First-principles data

crystal & space group & case & method & result & experimental value \\
\hline
compound BCl3 at 100 degrees C & - & - & our DFT code (PBE-D3) & saddle-point energy on oxide 0.21 eV; ΔEr on the oxide surface -0.57 eV; log₁₀ of the oxide selectivity S_oxide -4.45; log₁₀ of the coated fraction of the slower-reacting surface -2.84 & - \\
SrPt3 (10-11) & R-3m, rhombohedral & - & r2SCAN & surface formation energy 1.36 J m-2 & - \\
PbCu2O2 & C2/c & - & r²SCAN+rVV10 & V/N 14.6 Å^3/atom & volume 15.08 Å³/atom (diffraction) \\
Ba3AsN & P6_3/mmc, hexagonal & - & r²SCAN+rVV10 & formation enthalpy -1.07 eV atom⁻¹ & - \\
ThPt2 & I4/mmm, tetragonal & - & r²SCAN+rVV10 & V/N 20.8 Å^3/atom & - \\
SrCa3O4 & C2/m, monoclinic & - & r2SCAN & V/N 14.6 Å^3/atom & - \\
Li2AlON & R3m & - & r2SCAN & formation enthalpy -1.77 eV atom⁻¹ & - \\
LaPd & Pm-3m, cubic & - & PBE & net magnetization 0.00 μB per atom & - \\
MoS2, doped with 10^19 cm⁻³ Nb, grown at 1100 °C with anion share 0.7 & - & - & VASP (PBEsol with hybrid band edges) & log10 p (cm^-3) 17.83; acceptor transition level relative to the VBM 0.177 eV; common logarithm of the solubility per cubic centimeter 20.48; chemical potential excess over saturation -0.883 eV & - \\
Ba5Ta2O10 & Cm, monoclinic & - & r2SCAN & formation enthalpy -3.16 eV atom⁻¹ & - \\
NaCaAs & Pnma & interstitial H & r²SCAN+rVV10, against HSE06's band edges & EC − ED 1.12 eV; interstitial hydrogen acceptor energy EA − EV 0.73 eV; ionization energy of the deepest defect level, measured from the nearer band edge 0.73 eV & - \\
Th2COF2 & P2/m & - & r²SCAN, on the structure from r²SCAN+rVV10, of the electrons alone & index of refraction computed with r²SCAN 2.327; birefringence calculated with r²SCAN 0.344 & - \\
Ca3Cu2Si2 & Imm2, orthorhombic & - & r2SCAN & crystal density 3.19 g/cm^3; E_coh 3.73 eV atom⁻¹; total DOS at the Fermi energy 0.45 per eV per atom & - \\
Si with 4×10¹³ cm⁻³ Al at +0.33% strain & - & - & effective-mass theory with HSE06 parameters and dopant level & Eb 43.7 meV; √⟨r²⟩ 2.50 nm & - \\
hBN:C [C_B at (0,0), (1,0), (1,1) + C_N at (0,0), (1,0), (2,1), strain (0%, +1.4%)] & - & - & ΔSCF with r²SCAN (spin-purified singlet) & ZPL 1.951 eV & - \\
CdCl2-type CdBr2 & R-3m & (10-17) surface & r²SCAN+rVV10 & surface formation energy 0.23 J m-2 & - \\
Zr3Sn8O22 & P-1, triclinic & - & HSE06 & theoretical band gap 4.18 eV & - \\
GaP doped to 10^18.5 cm⁻³ with magnesium, grown at 700 °C in 10^−2 bar of hydrogen with the anion chemical potential a fraction 0.2 of the way from the anion-poor to the anion-rich limit, and subsequently annealed at 500 °C & - & - & VASP (PBEsol with hybrid band edges) & log10 p (cm^-3) 17.30; common logarithm of the solubility per cubic centimeter 16.93; chemical potential excess over saturation 0.329 eV & - \\
K2Pt2Sn & Immm, orthorhombic & - & PBE & crystal density 7.05 g/cm^3; decomposition energy (negative if stable) -22 meV per atom; E_coh 3.50 eV atom⁻¹; total DOS at the Fermi energy 0.50 per eV per atom & - \\
PrPd2Ga & Pnma, orthorhombic & - & r2SCAN & crystal density 9.05 g/cm^3; decomposition energy (negative if stable) -19 meV per atom; total DOS at the Fermi energy 0.46 per eV per atom & - \\
Tl3SbO3 & P-3 & - & r²SCAN+rVV10 & V/N 22.1 Å^3/atom & - \\
Ba2YO3F & P4/nmm, tetragonal & - & r2SCAN & crystal density 5.49 g/cm^3; decomposition energy (negative if stable) 7 meV per atom; E_coh 5.98 eV atom⁻¹ & - \\
NiPtGe & P4/nmm & (112) surface, no spin & r2SCAN & workfunction 4.78 eV & - \\
CsLaBe4N4 & P4/mbm, tetragonal & - & HSE06 & theoretical Eg (direct) 1.93 eV & - \\
Na8SnO6 & R-3, rhombohedral & - & r²SCAN+rVV10 & crystal density 3.54 g/cm^3; decomposition energy (negative if stable) 51 meV per atom; E_coh 3.55 eV atom⁻¹ & - \\
perovskite-type ScRh3B & - & - & r²SCAN+rVV10 & crystal density 8.91 g/cm^3; E_coh 6.39 eV atom⁻¹; total DOS at the Fermi energy 0.67 per eV per atom & - \\
ZnSc2S4 thiospinel & - & start: r²SCAN & GW (G0W0 from r²SCAN) & theoretical band gap 2.08 eV & band gap 2.07 eV (powder, diffuse reflectance) \\
AlGa3As4 (1.5 µm, 1e15 cm⁻³ doping) & - & - & VASP (PBE) & VBD 40.9 V; log₁₀ of the tunnelling current density Jt at the breakdown voltage -3.47 A/cm²; electron vd at breakdown 0.552 10⁷ cm/s; field for a hole ionization rate of 10⁴ cm⁻¹ 0.281 MV/cm & - \\
CuBSeS & Pna2_1, orthorhombic & - & r2SCAN & crystal density 4.99 g/cm^3; decomposition energy (negative if stable) 42 meV per atom; E_coh 4.19 eV atom⁻¹ & - \\
LaRuGe & Cmcm, orthorhombic & - & r2SCAN & formation enthalpy -0.67 eV atom⁻¹ & - \\
HfZr2Ir3Sb3 & Imm2, orthorhombic & - & r²SCAN+D4 & formation enthalpy -1.08 eV atom⁻¹ & - \\
Cu-doped ZnTe (10^19.2 cm⁻³) grown at 850 °C with an anion share of 1 & - & - & HSE (33% exact exchange) defect and phase energies in mass action & common logarithm of the solubility per cubic centimeter 20.28; chemical potential excess over saturation -0.482 eV & - \\